Simulation summary

| formula | symmetry | case | functional | remark | result | experimental value |
|---|---|---|---|---|---|---|
| MgP<sub>4</sub> (magnesium tetraphosphide) | P2<sub>1</sub>/c | - | DFT-PBEsol | - | computed smallest direct gap 0.553 eV | - |
| Mg2CdHgZnSe5 | Cm | - | HISS+SOC | - | computed band gap 2.2 eV | - |
| orthorhombic nickel monogermanide | Pnma | ε<sub>biax</sub> = -2% in the (001) plane | DFT-r2SCAN | - | volume 13 Å³/atom | unstrained NiGe (Pnma): volume 13.40 Å³/atom (diffraction) |
| Ru<sub>2</sub>CuAl<sub>3</sub> | Cmmm | - | DFT-r2SCAN | - | lowest optical phonon at the zone centre (negative if imaginary) 139.9 cm⁻¹ | - |
| Na<sub>2</sub>SrSnI<sub>6</sub> | R3 | - | DFT-r2SCAN | - | formation energy -1.5 eV/atom | - |
| Ba2Ag2Bi2SeS5 | Pm | - | DFT-HSE06 | - | computed band gap 1.9 eV | - |
| MoCuZn<sub>2</sub> | P4/mmm | - | DFT-PBEsol | - | bulk modulus 166 GPa | - |
| Ta<sub>2</sub>W<sub>2</sub>S<sub>7</sub>Se | P3m1 | - | DFT-r2SCAN | doubtful: it includes the strain energy of another functional's geometry | formation energy -0.9 eV/atom | - |
| YCu3Sb2 | P-3m1 | - | PET-OMAD-S (machine-learned potential) | - | volume 18 Å³/atom | - |
| TaNbNi | Fmmm | - | r2SCAN+rVV10 | - | computed band gap 0.0 eV | - |
| RbIBr<sub>2</sub> (rubidium dibromoiodate) | P6<sub>3</sub>/mmc | - | SevenNet-l3i5 (machine-learned potential) | - | formation energy -1.1 eV/atom | - |
| H<sub>4</sub>NBr phase III | - | - | HSE06+D3 | - | volume 11 Å³/atom | volume 11.70 Å³/atom (diffraction) |
| L12 TiPd<sub>3</sub> | Pm-3m | ε<sub>biax</sub> = -1.5% in the (111) plane | DFT-PBEsol | - | mean Fermi velocity 2.173 10⁵ m/s; energy relative to the unstrained cell 9.057 meV/atom; mean in-plane stress, positive in tension -6.950 GPa | - |
| Ge<sub>6</sub>SiC | P3m1 | ε<sub>biax</sub> = -1.5% in the (0001) plane | DFT-r2SCAN | - | volume 19 Å³/atom | - |
| YIn<sub>2</sub>Al | P4/mmm | - | HSE12s | - | computed band gap 0.0 eV | - |
| ScAgCuIn | F-43m | +1% biaxial strain in the (001) plane | SG4 | - | density of states within about 0.2 eV of the Fermi level 0.380 states/eV per atom; mean Fermi velocity 5.908 10⁵ m/s; energy relative to the unstrained cell 0.955 meV/atom; mean in-plane stress, positive in tension 0.873 GPa | - |
| caesium silver indium chloride double perovskite | Fm-3m | - | PET-OMAD-S (machine-learned potential) | - | lowest optical phonon at the zone centre (negative if imaginary) 37.48 cm⁻¹ | - |
| YTi3 | P63/mmc | - | r2SCAN+SOC | - | volume 21 Å³/atom | - |
| Cu<sub>2</sub>Al<sub>2</sub>S<sub>3</sub>Te | C2 | - | DFT-PBEsol | doubtful | static dielectric constant 10 | - |
| B<sub>3</sub>N<sub>2</sub>P | C222 | pressurized to 1.5 GPa | DFT-HSE06 | - | computed smallest direct gap 2.402 eV | - |
| MgH<sub>2</sub>CdO<sub>2</sub>Cl<sub>2</sub> | P3m1 | - | RPA@r2SCAN | - | formation energy -1.6 eV/atom | - |
| Be3Mg5S6Se2 | P3m1 | - | DFT-r2SCAN | - | density 2.557 g/cm³; mean distance to the nearest neighbour 2.300 Å; lattice constant a 3.829 Å; lattice constant c 25.51 Å; mean distance from the Mg site to its 4 nearest neighbours 2.427 Å | - |
| LaTeF | P6<sub>3</sub>/mmc | - | DFT-r2SCAN | - | hole mass (harmonic mean over directions) 0.445 m_e | - |
| ZrSn<sub>2</sub>S<sub>4</sub>Se<sub>2</sub> | P3m1 | pressurized to 2 GPa | B1WC | - | computed smallest direct gap 1.997 eV | - |
| Pb<sub>2</sub>CdS<sub>2</sub>Se | P3m1 | - | DFT-HSE06 | - | computed smallest direct gap 1.179 eV; hole mass (harmonic mean over directions) 0.417 m_e | - |
| W<sub>3</sub>MoAl<sub>2</sub>C<sub>2</sub> | P3m1 | - | r2SCAN+SOC | - | density of states within about 0.2 eV of the Fermi level 0.593 states/eV per atom | - |
| B<sub>2</sub>S<sub>2</sub>Te<sub>9</sub> | C2 | - | rVV10 | without LO-TO splitting | highest zone-center phonon frequency 511 cm-1 | - |
| Pb<sub>4</sub>ZnS<sub>3</sub>Se<sub>2</sub> | R3m | at the lattice parameters of Pb<sub>4</sub>CdS<sub>3</sub>Se<sub>2</sub> | HSE03+SOC | - | computed smallest direct gap 1.009 eV | - |
| MgCdZn<sub>2</sub>S<sub>4</sub> | P-42m | - | DFT (LDA) | - | computed band gap 1.8 eV | - |
| Ca<sub>3</sub>YLu<sub>2</sub>Rh<sub>6</sub> | Cmmm | - | r2SCAN+rVV10 | - | density of states within about 0.4 eV of the Fermi level 0.356 states/eV per atom | - |
| ordered Sn<sub>0.5</sub>Ge<sub>0.5</sub>O<sub>2</sub> | Cmmm | ε<sub>biax</sub> = -1.5% in the (001) plane | PBEsol+SOC | - | computed band gap 1.2 eV | - |
| Mg<sub>3</sub>N<sub>2</sub> (trimagnesium dinitride) | P6<sub>3</sub>/mmc | ε<sub>biax</sub> = +2% in the (0001) plane | PBEsol+D3(BJ) | - | computed smallest direct gap 1.299 eV | unstrained Mg3N2 (Ia-3): band gap 2.8 eV |